DFT results

## trigonal intermetallic Rh2In2Sn (space group P-3m1, no. 164)
PET-OMAD-S (machine-learned potential) results
bulk modulus B: 124 GPa

## monoclinic ordered Ba0.5Sr0.5Bi2O6 (space group C2/m, no. 12), (001) biaxial strain, ε = -0.8%
r2SCAN meta-GGA results
calculated lowest direct bandgap: 1.888 eV

## Co6AgAl2 (space group Fmmm)
DFT (PBEsol) results
ΔHf: -0.08 eV atom⁻¹

## MoClI3 (space group P63mc)
HSE06+D3 results
total magnetic moment per atom: 0.40 Bohr magnetons per atom

## triclinic C18H10F3NO6S4 (space group P-1, no. 2), at 1 GPa
r2SCAN+D3(BJ) results
remark: doubtful: the cell isn't fully relaxed
volume per atom: 10.8 Å^3/atom
expt.: C18H10F3NO6S4 (P-1) at ambient pressure: volume 11.74 Å³/atom (300 K, diffraction)

## NbCrN (space group P4/nmm)
MACE-MPA-0 (machine-learned potential) results
bulk modulus B: 269 GPa

## Mg8TiSi3O16 (space group Pm)
DD-r2SCANH results
strong optical absorption onset E_onset at 10 μm⁻¹: 8.648 eV
reflectance at 589 nm: 5.216 %
real refractive index (589 nm): 1.592
extinction coefficient at 589 nm: 0.000
real refractive index (193 nm): 1.712
extinction coefficient at 193 nm: 0.000

## SiO2 (space group P21/c)
GAM results
average high-frequency dielectric constant: 2.094
polarization-averaged long-wavelength refractive index: 1.447
expt.: SiO2 (amorphous): electronic permittivity 2.25; SiO2 (quartz, P3121): refractive index 1.553 (at 589.3 nm, 293 K)

## Sr2CoGe (space group R3m)
r2SCAN meta-GGA results
DOS within ~0.2 eV of EF: 0.967 states/eV per atom
Fermi velocity averaged over the Fermi surface: 2.658 10⁵ m/s
ν_VRH: 0.345

## tetragonal Mg3SnSe2Te2 (space group P4/mmm, no. 123)
r2SCAN meta-GGA results
calculated band gap: 0.00 eV

## TiCo2Ge (space group P4/mmm)
DFT (PBEsol) results
volume per atom: 12.2 Å^3/atom

## hexagonal intermetallic Ti3Cu2In3 (space group P-62m, no. 189)
r2SCAN meta-GGA results
volume per atom: 17.3 Å^3/atom

## orthorhombic intermetallic MnAu5 (space group Cmmm, no. 65)
DFT (PBEsol) results
lowest zone-center optical phonon frequency (negative if imaginary): 64.19 cm⁻¹

## MoFeIrPb (space group R3m)
DFT (PBEsol) results
DOS within ~0.4 eV of EF: 1.097 states/eV per atom
maximum site-projected spin moment: 2.704 μ_B

## PbSnCdSe3 (space group I4mm), on the lattice of PbSnZnSe3
HSEsol results
DOS within ~0.2 eV of EF: 0.044 states/eV per atom

## monoclinic intermetallic Hf4Zn2Cd5 (space group P2/m, no. 10), lattice fixed to that of Hf4Zn2In5
r2SCAN+SOC results
DOS within ~0.4 eV of EF: 0.757 states/eV per atom